Computed values

[DFT-r2SCAN] CP2Sr2Y2 (space group Cm, no. 8): mean atomic volume = 28 Å³ per atom
[DFT-r2SCAN] copper aluminum telluride (CuAlTe2) (space group I-42d, no. 122), (110) facet: valence band maximum below the vacuum level = 5.2 eV
[DFT-r2SCAN] Y4ZrSi (space group Pbcm): formation energy per atom = -0.3 eV/atom
[r2SCAN+rVV10] silver bismuth ruthenium oxide (AgBiRuO4) (space group P4/nmm, no. 129): volumetric mass density = 9.07 g/cm^3, formation energy with respect to competing phases = 218 meV atom⁻¹, crystal binding energy relative to isolated atoms = 4.27 eV/atom, Fermi-level density of states = 0.39 per eV per atom
[DFT-r2SCAN] Mn-Ga compound Mn2Ga5 (space group P4/mbm, no. 127): mean atomic volume = 15 Å³ per atom [observed: volume = 15.19 Å³/atom (293 K, diffraction)]
[DFT-r2SCAN] TiFeZn (space group P3m1): formation energy per atom = -0.2 eV/atom
[r2SCAN+rVV10] tungsten molybdenum oxide (WMo2O7) (space group P2_12_12_1, no. 19): mean atomic volume = 11 Å³ per atom
[r2SCAN+DMFT at 600 K with a fixed double counting, paramagnetic] Ti4Co6Rh2In3Ge (space group R-3m), double counting: fixed, bands: r2scan, kelvin: 600: band gap of the paramagnetic state from DMFT = 0.0 eV